First-principles data

According to HSE06@PBE, Na2GeO3 (Cmc21) ((001) plane strained biaxially by +1.5%) has a computed direct gap Eg,dir of 5.064 eV.

According to PBE, TiTaCo2 (P4/mmm) has a C13 of 154.6 GPa, a C33 of 308.4 GPa, a C44 of 76.88 GPa, a Drude plasma energy ħω_p averaged over directions of 4.507 eV, an intraband plasma energy for polarisation parallel to the basal plane of 4.979 eV and an unscreened plasma frequency along c of 3.371 eV.

At the PBEsol level, Ge2SSe3 (C2) (+2.4% biaxial (001) strain at constant perpendicular cell length) shows an electron band mass of 0.70 m_e.

According to LDA, HfNbTi2O8 (P-4m2) (remark: doubtful) has a near-Fermi-level density of states (DOS, window half-width ≈ 0.4 eV) of 0.366 states/eV per atom and a spin polarization near the Fermi level of 43.06 %.

According to SevenNet-0 (machine-learned potential), InGaAlAs3 (P3m1) (uniaxial [11-20] strain of +0.75%) has a lowest optical phonon frequency at Γ (imaginary shown as negative) of 42.73 1/cm.

At the r2SCAN level, MoSn2Se6 (C2/m) (remark: not the ground state; doubtful: it includes the strain energy of another functional's geometry) shows a formation energy from the elements of -0.36 eV/atom.

In the lab, unstrained SiO2 (cristobalite, P41212) shows a static permittivity of 3.81 (ceramic, microwave frequency). At the PBEsol level, α-cristobalite SiO2 (P41212) (+2.4% uniaxial strain along [100], other dimensions held) shows a static dielectric constant κ of 4.0.

At the PBEsol level, Ni7AuIn4 (P-6m2) (at 16 GPa) shows a lattice parameter a of 4.211 Å, a unit cell dimension c of 10.19 Å, a volumetric mass density of 11.32 g/cm^3, a nearest-neighbor distance averaged over all atoms of 2.450 Å, a minimum first-shell distance around Ni of 2.431 Å and a largest Ni–ligand distance in the first coordination shell of 2.786 Å.

At the rev-vdW-DF2 level, InGa3Se3S (P3m1) (+1% biaxial strain in the (0001) plane) shows a computed band gap Eg of 0.30 eV.

According to PBEsol, Pd6Si2Ge (P-62m) has a near-Fermi-level density of states (DOS, window half-width ≈ 0.4 eV) of 0.204 states/eV per atom and a ΔE vs. P-6 order of 34.27 meV atom⁻¹.

At the PBE level, YAlN2 (R-3m) shows a volumetric mass density of 5.162 g/cm^3, a nearest-neighbor distance averaged over all atoms of 2.219 Å, a lattice parameter a of 3.222 Å, a unit cell dimension c of 15.45 Å and a ⟨dNN⟩ (Y site, 6-fold coordination) of 2.360 Å.

At the rev-vdW-DF2 level, AuBiNCl (R3m) shows a volume per atom of 19.8 Å³ per atom.

According to HSE06@PBE, sinoite (Si2N2O) ((100) plane strained biaxially by +2%) has a computed direct gap Eg,dir of 6.289 eV.

According to r2SCAN, SrVO3 (Pm-3m) (lattice parameters set to SrMoO3 values) has a net spin moment of 0.20 μB per atom.

Experiment gives unstrained SrSn2As2 (R-3m) a volume of 27.27 Å³/atom (diffraction). At the PBEsol level, SrSn2As2 (R-3m) ((0001) plane strained biaxially by +1.6%) shows a volume per atom of 27.6 Å³ per atom.

Experimentally, Ge0.75Sn0.25S (Pnma) has a smallest direct gap of 1.43 eV (nanostructure, diffuse reflectance). According to r²SCAN+rVV10, SnGe3S4 (Pm) has a computed direct gap Eg,dir of 1.411 eV.

Experimentally, unstrained VAsO5 (P21/c) has a volume of 11.92 Å³/atom (298 K, diffraction). At the MACE-MPA-0+D3(BJ) (machine-learned potential) level, VAsO5 (P-1) (+2% biaxial strain in the (001) plane) shows a volume per atom of 16.2 Å³ per atom.

At the r2SCAN level, KNaNiF4 (Fmm2) ((001) plane strained biaxially by -1%) shows a largest K–ligand distance in the first coordination shell of 2.769 Å and a lattice strain Δd/d0 of the (001) planes of 0.646 %.

According to PBEsol, InAuSb2 (P3m1) has a volumetric mass density of 7.463 g/cm^3, a nearest-neighbor distance averaged over all atoms of 2.694 Å, a lattice parameter a of 4.280 Å, a unit cell dimension c of 7.789 Å and a ⟨dNN⟩ (Au site, 4-fold coordination) of 2.668 Å.

According to PBE, Be3Zn3S4Se2 (Cm) (uniaxial [001] strain of -0.5%) has a largest S–ligand distance in the first coordination shell of 2.371 Å and an average transverse strain of 0.131 %.

According to EAM (force field), Fe2CuNi (P3m1) has an incompressibility of 130 GPa.

According to LDA, W2SeTe3 (P3m1) (uniaxial [11-20] strain of +1.2%) has a volume per atom of 22.9 Å³ per atom.

According to r2SCAN, Cd3ZnSe4 (Pm) has a volume per atom of 27.3 Å³ per atom.

At the GW (G₀W₀@PBE) level, InScO3 (P3m1) shows a computed direct gap Eg,dir of 3.366 eV.